r²SCAN+rVV10 predicts that rhombohedral Y2O2IBr (R3m) has a net magnetic moment of 0.0 μB/atom.
r²SCAN+rVV10 gives tetragonal barium actinium telluride BaAcTe4 (P4mm) a net magnetic moment of 0.0 μB/atom.
r2SCAN meta-GGA predicts that trigonal PbB2O3F2 (P31m) has a formation energy of -2.6 eV/atom.
G0W0 from r²SCAN predicts that rhombohedral Ca3GeS4 (R3m) (start: r²SCAN) has a least direct gap by G0W0 from r2SCAN of 2.03 eV and an excess of the least direct gap over the band gap by G0W0 from r2SCAN of 0.00 eV.
a constant relaxation time in r²SCAN with spin-orbit coupling predicts that rhombohedral potassium copper arsenide K3Cu3As2 (R-3m) (temperature: 600, doping: 20) has a Seebeck coefficient with 10²⁰ electrons per cm³ at 600 K from the bands alone of -233 μV/K and a Seebeck coefficient with 10²⁰ holes per cm³ at 600 K from the bands alone of 318 μV/K.
r2SCAN meta-GGA predicts that trigonal intermetallic Hf3Ru2Pd (P-3m1) has a formation energy of -0.7 eV/atom.
DFT (PBEsol) predicts that orthorhombic intermetallic NiRhIr (Imm2) has a formation energy of 0.0 eV/atom.
r2SCAN meta-GGA predicts that ScTeBr (Pmmn) has a mean electron effective mass of 1.12 m_e.
G0W0 from r²SCAN (with r²SCAN's spin-orbit coupling added) gives CsGeAs3O6 (R3) a calculated least direct gap by G0W0 with spin-orbit coupling of 5.55 eV and a calculated excess of the least direct gap over the band gap by G0W0 with spin-orbit coupling of 0.05 eV.
r²SCAN+rVV10 predicts that hexagonal sodium zirconium telluride NaZr3Te3 (P63/m) has a largest atomic moment of 0.97 μB, a magnetisation of 0.00 T, a size of the spin polarisation at Fermi level of 0.0 % and a lead of parallel spins over the best other order of -7 meV per magnetic atom.
HSE06 hybrid DFT gives orthorhombic magnesium tin oxide Mg2SnO4 (Cmmm) a net magnetic moment of 0.0 μB/atom.
r2SCAN meta-GGA gives MoMnGe (F-43m) a formation energy of 0.0 eV/atom.
DFT (PBE) predicts that cubic tantalum nitride Ta3N4 (Pm-3m) has a net magnetic moment of 0.0 μB/atom.
PBEsol, fully quasi-harmonic predicts that Ti2AlB2 (P-6m2) has a mean linear thermal expansion at 300 K in the full quasi-harmonic approximation by PBEsol of 6.7 10⁻⁶/K.
DFT (PBEsol) predicts that NaCa3Cd4 (P4/mmm) has a resistivity at 300 K of a square wire 8 nm wide of 29.1 μΩ cm.
HSE06 hybrid DFT gives tetragonal CsInSiS4 (P4/nbm) a calculated band gap of 4.0 eV.
r2SCAN meta-GGA gives K3ScSi2O7 (P63/mmc) a net magnetic moment of 0.0 μB/atom.
r2SCAN meta-GGA predicts that NaMgPdH6 (F-43m) has a net magnetic moment of 0.0 μB/atom.
r2SCAN meta-GGA gives cubic intermetallic GaAl7 (Fm-3m) a volume of 16 Å³/atom.
r2SCAN meta-GGA gives hexagonal intermetallic LaZn5 (P6/mmm) a volume of 18 Å³/atom. Measurements on it find a volume of 18.36 Å³/atom (296 K, diffraction).
r2SCAN meta-GGA predicts that tetragonal bismuth fluoride BiF5 (I4/m) has a density-of-states mass of the electrons of 1.04 mₑ, an electron mass in the lightest direction of 0.86 mₑ, an electron mass in the heaviest direction of 1.21 mₑ, an electrons' distance to the next band at their edge of 5.00 eV, a density-of-states mass of the holes of 24.98 mₑ and a hole mass in the lightest direction of 14.09 mₑ.
r2SCAN meta-GGA gives trigonal Hf2(CN2)N2 (P-3m1) an electronic permittivity of 5.95, a lowest optical vibration at Γ of 116 cm⁻¹, a highest vibration at Γ, with the longitudinal shift of 2237 cm⁻¹ and a mean frequency of the polar vibrations of 212 cm⁻¹.
r2SCAN meta-GGA predicts that tetragonal intermetallic SrGa2Al2 (I4/mmm) has a net magnetic moment of 0.0 μB/atom.
r2SCAN meta-GGA predicts that cubic manganese iron arsenide MnFe2As (Fm-3m) has a density of 8.58 g/cm³, a cohesive energy of 3.76 eV/atom and a states at Fermi level of 0.54 per eV per atom.
r²SCAN+rVV10 gives monoclinic potassium zirconium selenide K4Zr3Se14 (C2/c) a density of 4.06 g/cm³, an energy above competing phases of 14 meV/atom and a cohesive energy of 3.99 eV/atom.
r2SCAN meta-GGA gives SrMgZn4P4 (P-3m1) (remark: without LO-TO splitting) a highest zone-center phonon frequency of 328 cm-1.
r²SCAN, for the best-conducting or the mean polarisation gives ScNi2Ga (Fm-3m) an energy of the lowest plasmon for the best-conducting or the mean polarisation of 14.81 eV.
r2SCAN meta-GGA gives HfTiV2Ga2 (Amm2) a lowest plasma frequency of any direction of 2.28 eV, a highest plasma frequency of any direction of 2.48 eV, a Fermi velocity of 2.07 10⁵ m/s, a resistivity times mean free path of 19.9 10⁻¹⁶ Ω m², a resistivity times mean free path, along the best axis of 17.7 10⁻¹⁶ Ω m² and a resistivity times mean free path, along the worst axis of 21.2 10⁻¹⁶ Ω m².
r²SCAN+rVV10 predicts that K2TeSe4 (C2/m) has a calculated band gap of 1.0 eV.
rev-vdW-DF2 gives Rb3ReNCl5 (P1) a formation energy of -1.4 eV/atom.
r2SCAN meta-GGA predicts that monoclinic CsAs2F7 (C2) has a formation energy of -2.5 eV/atom.
r2SCAN meta-GGA predicts that rhombohedral NaWSbO6 (R3) has a formation energy of -2.0 eV/atom.